First-principles data

formula; space group; system; experiment; functional; remark; result
Sr2CaF6; I4/mmm, #139; -; -; r²SCAN; -; "G 37 GPa; modulus of elasticity in tension 95 GPa"
Co2IrPt2; R-3m, #166; -; -; r²SCAN; -; K0 250 GPa
Hg36O35(O3); C2; -; -; HSE06; -; computed Eg 2.99 eV
LiMg4PdF12; P21212; -; -; PBEsol; the magnetic order is undecided; "highest magnetic moment on any atom 0.59 μ_B; Js 0.06 T; magnetic energy difference ΔE = E_other − EFM (lowest-energy other order) 0.0 meV per magnetic atom"
GaTeI; Pnma; -; -; r²SCAN+D4; -; sliding barrier ΔE_slide 2.78 meV/Å^2
Ta3Cd2C2; R-3m, #166; -; -; r²SCAN; -; ΔEf -0.43 eV/atom
CsCl-type barium monotelluride; -; -; BaTe (Fm-3m): volume = 42.62 Å³/atom (diffraction); r²SCAN+rVV10; -; volume per atom 37.3 A^3/atom
Pt6Ga5Al; P-62m, #189; -; -; r²SCAN; -; ΔEf -0.75 eV/atom
barium metatantalate (BaTa2O6); Fm-3m, #225; -; -; HSE06; -; volume per atom 14.0 A^3/atom
CoRuAu4Al3(010) surface; Cmcm, #63; spin-paired calculation; -; r²SCAN; -; surface formation energy 0.96 J m⁻²
Sr2ZrSnO6; P2_1/c, #14; -; -; HSE06; -; computed Eg 5.93 eV
LiBa2AlO4; Cmc2_1, #36; -; -; r²SCAN; -; "crystal density 5.15 g cm⁻³; cohesion energy 5.47 eV/atom"
Y3Al2B3O12; Ia-3d, #230; -; -; HSE06; -; computed Eg 4.62 eV
CsCuAl2Se4(101) surface; Ima2, #46; -; -; r²SCAN; may be polar; surface formation energy 0.28 J m⁻²
K3AgMg4(AsO4)2(PO4)2·4H2O; P1, #1; gap: G0W0; -; G₀W₀@r²SCAN; may be a smaller cell's indirect gap; computed G0W0 direct quasiparticle gap 6.41 eV
WSi3; Cmcm, #63; -; -; r²SCAN; -; computed Eg 0.00 eV
SrCa2O3; Immm, #71; -; -; r²SCAN; -; magnetization M 0.00 μB per atom
Ba2Ge3SiO10; P21; -; -; DD-r²SCANH with spin-orbit coupling; -; computed Eg 7.39 eV
BaZn2O3; Cmc2_1, #36; -; -; r²SCAN+rVV10; -; ΔEf -2.09 eV/atom
TlCuZn10S12; P3, #143; -; -; r²SCANh; -; magnetization M 0.00 μB per atom
Dy2O3; R-3m; -; Dy2O3 (Ia-3): band gap = 4.9 eV (optical edge); PBEsol; 4f levels left out; computed Eg 3.46 eV
Li7SrCo10Al12; Amm2, #38; -; -; r²SCAN; -; magnetization M 0.00 μB per atom
LiRhZnGe; F-43m, #216; -; -; r²SCAN+rVV10; -; "G 36 GPa; modulus of elasticity in tension 99 GPa"
cadmium silicon diarsenide (CdSiAs2); Pna2_1, #33; -; -; a search for surface states (r²SCAN); may differ on a face or cut of like energy; "computed part of the energy gap Eg taken up by surface states 0.09 eV; computed intrusion of filled surface bands into the bulk gap 0.00 eV; computed extension of empty surface states into the gap from the conduction band edge 0.09 eV"